We ran r2SCAN meta-GGA on the Nb2VSn(010) surface in Ama2, No. 40 (11.0 Å thick film) and found that its mean density of states in a window of roughly ±0.2 eV centred on E_F is 0.971 states/eV per atom.
When the (110) surface of 3C-SiC in F-43m (10.8 Å film, hydrogen-capped) is calculated with DFT (PBE), the γ (relative to bulk and molecular H2) is -0.113 J m-2.
We ran DFT (PBEsol) on bismuth incorporated on the germanium sublattice (4-fold site) in Ge3Si3N8 in Imm2, No. 44 (substituted fraction x = 1/6) and found that its substitution energy E_sub is 4.74 eV.
When a two-dimensional crystal of alpha-tin selenide in Pnma, No. 62 (1 monolayer) is calculated with optB88-vdW (remark: doubtful), the hole effective mass (harmonic mean over directions) is 0.233 m0.
We ran DFT (PBEsol) on a neutral boron vacancy defect in manganese diboride in P6/mmm, No. 191 (boron-rich, 24 atoms/cell) and found that its ΔE_f is 0.68 eV.
As measured, ZrSiS (P4/nmm) has a = 3.545, c = 8.058 Å (tetragonal PbFCl type, single crystal, 293 K, single-crystal X-ray diffraction) and a density of 4.96 g/cm³ (tetragonal, calculated from X-ray cell). When zirconium silicon sulfide in P4/nmm, No. 129 is calculated with r2SCAN meta-GGA, the a is 3.549 Å, the c lattice constant is 8.142 Å, the density ρ is 4.901 g/cm3, the mean nearest-neighbour distance is 2.611 Å and the minimum interatomic distance is 2.510 Å.
When a sheet of Hf3S5Se in R3 (3 layers) is calculated with r2SCAN meta-GGA, the ionization potential (IP) is 6.52 eV.
We ran AM05 on a neutral native potassium interstitial in potassium pentafluoroaluminate in P4/mmm, No. 123 (relative to the pure elements, supercell of 32 atoms) (remark: doubtful: it includes the strain energy of another functional's geometry) and found that its ΔE_f is 1.54 eV.
When arsenic incorporated on the tin sublattice in tin carbide in Pnnm, No. 58 (x_As = 12.5%) is calculated with DFT (PBEsol), the mean density of states in a window of roughly ±0.4 eV centred on E_F is 0.218 states/eV per atom.
In experiments on bulk LaCl3 (P63/m), the band gap is 7.0 eV. We ran HSE06 hybrid DFT on the hexagonal lanthanum chloride(0001) surface (4.4 Å thick film) and found that its computed minimum direct band gap is 6.543 eV.
When the (10-10) surface of wurtzite InN in P63mc (12.3 Å film) is calculated with DFT (PBE) (remark: doubtful: it includes the strain energy of another functional's geometry), the γ_surf is 1.29 J m-2.
We ran PBE+D3(BJ) on the (001) surface of BaS2 in Cmcm (15.0 Å film) and found that its ionization potential (IP) is 3.56 eV.